S1 Sc1 Se1 (P21/c); DFT (r2SCAN); average volume per atom: 19 Å³/atom
B1 Ir3 La1 (Cm); DFT (r2SCAN); shear elastic modulus: 92 GPa; elastic modulus: 241 GPa
K6Li4Ba5Mg5H30 (R-3m); an estimate of Ce³⁺'s light (r²SCAN+U ΔSCF and a learned potential's force constants); estimated Ce³⁺ Stokes shift: 0.27 eV; est. emission FWHM per band (Ce³⁺ doublet, 300 K): 267 meV
Ca3 Ga1 (Pnma); DFT (r2SCAN) (remark: the magnetic order is undecided); largest atomic magnetic moment: 0.09 μ_B; magnetic polarization J: 0.08 T; absolute DOS spin polarization at EF: 73 %
gamma-TeO2 (P212121); DFT (r2SCAN); calculated Eg (direct): 3.66 eV [experiment: TeO2 (alpha-TeO2 (paratellurite), P41212): smallest direct gap = 3.79 eV (powder, diffuse reflectance spectroscopy)]
Ge1 In2 N4 Zn1 (I-4); DD-RSH-CAM with spin-orbit coupling; offset of the lowest direct gap above the band gap calculated with DD-RSH-CAM: 0.00 eV
Ge1 Ir1 Th1 (P63/mmc); DFT (r2SCAN); ΔEf: -1.0 eV per atom
N2 O1 Sr4 (I4/mmm); DFT (r2SCAN); average volume per atom: 22 Å³/atom
MnP-type cobalt monophosphide(101) surface; DFT (r2SCAN); electron work function: 5.4 eV
Al6 B1 Mg10 (P-3m1); DFT (r2SCAN); ΔEf: 0.1 eV per atom
As4 Be1 Ge2 Zn1 (Pc); DFT (r2SCAN); crystallographic density Dx: 5.10 g/cm³; energy relative to competing phases: 13 meV per atom; cohesive energy (E_coh): 3.28 eV per atom
Mg3 Pt1 (P63/mmc); DFT (r2SCAN); ΔEf: -0.6 eV per atom [experiment: Mg3 Pt1 (P63cm): formation enthalpy = -215.6 kJ/mol (powder, 298 K, solution calorimetry)]
Cu1 Mg4 O5 (Pnnm); hybrid DFT (HSE06); ΔEf: -2.4 eV per atom
Bi5 Pb4 Te5 (Imm2); r²SCAN+rVV10; average volume per atom: 34 Å³/atom
Al1 Au1 Te2 (I-42d); DFT (r2SCAN); ΔEf: -0.3 eV per atom
Ge1 Mg1 O6 Y2(010) surface (P21/c), against: Si; DFT (r2SCAN); semi-local DFT ionization potential (IP): 7.05 eV; electron affinity (semilocal DFT): 1.34 eV